Simulation summary

We ran PET-OMAD-S (machine-learned potential) on SnCaLi [P63/mmc, No. 194] (remark: without LO-TO splitting) and found that its highest optical phonon frequency at Γ is 278 cm^-1.
When InAl2Ga3N3P3 [P31m, No. 157] (-1.5% (11-20) biaxial strain) is calculated with PET-MAD-S 1.6 (machine-learned potential), the strain energy per atom is 5.472 meV atom⁻¹ and the mean in-plane normal stress in the tension-positive convention is -3.777 GPa.
We ran SevenNet-0 (machine-learned potential) on Ta2W2Ge3Si5 [Pm, No. 6] and found that its lowest optical-branch frequency at the BZ center (negative for an imaginary mode) is 63.24 cm^-1.
We ran GW (G0W0@LDA) on CuScS2 [P3m1, No. 156] and found that its theoretical lowest direct bandgap is 2.646 eV. In experiments on CuScS2 (P3m1), the smallest direct gap is 2.3 eV (optical absorption).
We ran GGA-PBEsol on Sc2O3 [R-3c, No. 167] (uniaxially strained by +2% along [0001], zero transverse strain) and found that its mean nearest-neighbour distance is 2.070 Å, its distance from scandium to the closest atom in its first coordination shell is 2.070 Å and its maximum first-shell bond length around scandium is 2.202 Å.
We ran GGA-PBE on AlGa2N3 [P3m1, No. 156] and found that its theoretical lowest direct bandgap is 2.354 eV. Experiment gives AlGa2N3 (alloy, P63mc) a band gap of 4.09 eV (film, photoluminescence peak).
We ran HSE06@PBE on Al3GaO6 [R3] and found that its theoretical lowest direct bandgap is 6.356 eV. In experiments on Al3GaO6 (alloy, R-3c), the band gap is 7.88 eV (film, XPS energy-loss onset).
We ran GGA-PBE on Sn2CdMgO6 [Pmn21, No. 31] (remark: doubtful) and found that its hole eff. mass (directional harmonic avg.) is 1.948 m0.
When ZnTe [F-43m] (-0.8% uniaxial strain along [001]) is calculated with GLLB-SC, the theoretical electronic band gap is 1.74 eV. In the lab, unstrained ZnTe (F-43m) shows a band gap of 2.26 eV (298 K).
We ran GGA-PBEsol on LuY2LaO6 [Cm, No. 8] (remark: doubtful: it includes the strain energy of another functional's geometry) and found that its formation energy per atom is -3.53 eV atom⁻¹.
When Zn2EuCSe [P3m1, No. 156] (biaxially strained by -3% in the (0001) plane, cell otherwise fixed) is calculated with GGA-PBE, the mean nearest-neighbour distance is 2.301 Å, the distance from zinc to the closest atom in its first coordination shell is 2.057 Å and the maximum first-shell bond length around zinc is 2.203 Å.
We ran PBE+D3 on Bi5SbSe4Te5 [Cm] (-1.2% biaxial strain in the (001) plane) and found that its theoretical electronic band gap is 0.27 eV.
We ran GGA-PBEsol on AuPt [P-6m2, No. 187] (remark: without LO-TO splitting) and found that its highest optical phonon frequency at Γ is 166 cm^-1.
We ran r²SCAN on Al2CoPt [Fm-3m, No. 225] and found that its lowest optical-branch frequency at the BZ center (negative for an imaginary mode) is 173.7 cm^-1.
We ran GGA-PBE on tetragonal CaSi2 and found that its ρ_calc is 2.566 g/cm³, its mean nearest-neighbour distance is 2.569 Å, its unit cell dimension a is 4.291 Å, its unit-cell parameter c is 13.53 Å and its average distance from the Ca site to its 12 nearest neighbors is 3.195 Å. Experiment gives CaSi2 (I41/amd) a density of 2.58 g/cm³ (α-ThSi2 type, high-pressure high-temperature synthesised form, X-ray diffraction) and a = 4.283, c = 13.52 Å (α-ThSi2 type, high-pressure high-temperature synthesised form, X-ray diffraction).
We ran r²SCAN on ZnCdS2 [P3m1, No. 156] (+2.4% (10-10) biaxial strain) and found that its effective mass of electrons is 0.17 m0.